Bi₂Pd₃Se₂ in C2/m, No. 12, electrons as charge carriers; HSE06 + spin-orbit coupling; thermoelectric power at room temperature and a carrier density of 1e+18 cm⁻³ -5 μV K⁻¹; thermoelectric power at room temperature and a carrier density of 1e+19 cm⁻³ -5 μV K⁻¹; thermoelectric power at room temperature and a carrier density of 1e+20 cm⁻³ -4 μV K⁻¹; thermoelectric power at room temperature and a carrier density of 1e+21 cm⁻³ 0 μV K⁻¹
Zr₃GeO₈ in I4̄2m, No. 121; DFT (r2SCAN); rms displacement of O along one axis at 0 K 5.4 pm; rms displacement of O along one axis at room temperature 7.6 pm; rms displacement of Ge along one axis at 0 K 3.3 pm; rms displacement of Ge along one axis at room temperature 5.8 pm; rms displacement of Zr along one axis at 0 K 3.2 pm; rms displacement of Zr along one axis at room temperature 6.0 pm
Rh₂CaGe₂ in I4/mmm, No. 139, electrons as charge carriers; r²SCAN + spin-orbit coupling (remark: The undoped crystal's own electrons and holes change the coefficient by 10 μV/K or more up to 10²¹ per cm³ at 300 K, up to 10²¹ at 600 K and up to 10²¹ at 900 K, and the second set's often at heavier doping and lower temperature too. Those values, of which some even have their sign reversed, hang on the overlap, and on giving electrons and holes the same relaxation time. HSE06 gives these bands no gap); thermoelectric power at 600 K and a carrier density of 1e+18 cm⁻³ 1 μV K⁻¹; thermoelectric power at 600 K and a carrier density of 1e+19 cm⁻³ 1 μV K⁻¹; thermoelectric power at 600 K and a carrier density of 1e+20 cm⁻³ 1 μV K⁻¹; thermoelectric power at 600 K and a carrier density of 1e+21 cm⁻³ 1 μV K⁻¹
CuZrF6 in P-1; r²SCAN and HSE06; frequency of the highest polar LO mode 659 cm⁻¹
AgLaCaF₆ in P3, No. 143, p-type carriers; HSE06 + spin-orbit coupling (remark: The holes are so heavy that they may hop rather than move in bands, which the calculation assumes); thermoelectric power at 600 K and a carrier density of 1e+18 cm⁻³ 812 μV K⁻¹; thermoelectric power at 600 K and a carrier density of 1e+19 cm⁻³ 614 μV K⁻¹; thermoelectric power at 600 K and a carrier density of 1e+20 cm⁻³ 415 μV K⁻¹; thermoelectric power at 600 K and a carrier density of 1e+21 cm⁻³ 216 μV K⁻¹
Ga₃Ca₅ in I4/mcm, No. 140; DFT (r2SCAN); highest phonon frequency ω_max 223 cm⁻¹; average phonon frequency ⟨ω⟩ 126 cm⁻¹; equivalent Debye temperature for the first phonon frequency moment 242 K; width of the largest phonon bandgap 16 cm⁻¹; energy of zero-point lattice vibrations 23.5 meV atom⁻¹; specific heat at constant volume at 298 K 0.471 J g⁻¹ K⁻¹
IrMnBiO₆ in P4₂nm, No. 102, at 300 kelvin; r²SCAN+U; cubic anharmonic force as a percentage of the harmonic force at classical thermal displacements 16; four-phonon percentage of the total scattering rate of heat-carrying phonons 5; tunnelling contribution as a percentage of thermal conductivity 11
MnSiO3 in P21/c, at 600 K; r²SCAN+U; phonon frequency below which 50% of the heat is carried 66 cm⁻¹; phonon frequency below which 90% of the heat is carried 493 cm⁻¹
GaO in Imm2, No. 44; DFT (r2SCAN); single-crystal elastic constant C44 38.3 GPa; single-crystal elastic constant C55 62.8 GPa; single-crystal elastic constant C66 28.9 GPa
rock-salt MnO in Fm-3m; r²SCAN+U (remark: without LO-TO splitting); highest Γ-point phonon frequency 286 cm⁻¹ [expt.: highest zone-centre phonon 267 cm⁻¹ (295 K, infrared reflectivity)]
Ca3Ni7Zn2 in R-3m; DFT (r2SCAN); Drude plasma energy 2.7 eV; root-mean-square Fermi velocity 0.24 ×10⁶ m/s; N_↑(E_F) + N_↓(E_F) 0.74 per eV per atom; Eliashberg coupling constant λ 0.23; transport EPC parameter 0.23; phonon energy at 50% of the integrated transport EPC strength λ_tr 19 meV
Mg₂Na₃P₅O₁₆ in P2/c, No. 13; DFT (r2SCAN); rms vibrational amplitude of Na in the a direction at 298 K 0.112 Å; u_rms(Na) along b at 298 K 0.135 Å; root-mean-square displacement of sodium along the c axis at 298 K 0.134 Å; rms vibrational amplitude of Mg in the a direction at 298 K 0.083 Å; u_rms(Mg) along b at 298 K 0.086 Å; root-mean-square displacement of magnesium along the c axis at 298 K 0.082 Å